Computed values

[AM05] Sr2NiO3Cl (#129): DOS within ~0.4 eV of EF = 0.409 states/eV per atom, spin polarisation near the Fermi level = 6.34 %, highest spin moment of any atom = 0.585 μB
[rev-vdW-DF2] SbNS2Cl6 (#71), under an applied pressure of 6 GPa: volume = 20.8 A^3/atom [lab value: SbNS2Cl6 (Immm) at ambient pressure: volume 26.22 Å³/atom (diffraction)]
[r2SCAN+rVV10] Mg2ZrCu intermetallic (#139) (remark: doubtful: it includes the strain energy of another functional's geometry): formation energy from the elements = -0.08 eV per atom
[r2SCAN meta-GGA] orthorhombic BaSi2 (Pnma), -1.5% biaxial strain in the (010) plane: d_max from Si to its first coordination shell = 2.411 angstrom, εzz (z normal to the (010) plane) = 0.994 %